RPBE run on fcc Co finished: atomic volume = 11 Å³/atom [experimental value: volume 11.17 Å³/atom (diffraction)]
DFT (PBEsol) run on CuNi2O4 (space group Fd-3m) (remark: doubtful) finished: N(E) within ~0.4 eV of EF = 0.546 states/eV per atom, spin polarization ratio near the Fermi energy = 45.11 %
MACE-MPA-0+D3(BJ) (machine-learned potential) run on CdS2Zn (space group P6_3mc), (10-10)-plane biaxial strain: -1% finished: strain energy Es = 1.430 meV atom⁻¹, mean in-plane normal stress in the tension-positive convention = -1.030 GPa
DFT (PBEsol) run on polar orthorhombic HfO2 (space group Pca2_1), +2% strain applied along the [100] axis finished: largest Hf–ligand distance in the first coordination shell = 2.254 Å, mean transverse normal strain = -0.494 %
SevenNet-l3i5 (machine-learned potential) run on AlIn3Sb4 (space group Pm), -2% strain applied along the [100] axis finished: strain energy Es = 1.626 meV atom⁻¹, σ (uniaxial, tension positive) = -0.737 GPa
DFT (PBE) run on AgBiEu (space group P6_3/mmc), (0001)-plane biaxial strain: +2% finished: theoretical energy gap = 0.0 eV
DFT (PBEsol) run on α-NiS, (0001)-plane biaxial strain: +1% (remark: without LO-TO splitting) finished: top zone-centre optical mode = 287 1/cm [experimental value: unstrained NiS (R3m): highest zone-centre phonon 370 cm⁻¹ (Raman)]
PW91 run on CdI2, ultrathin sheet, biaxial strain ε∥ = +1% finished: electron affinity = 4.0 eV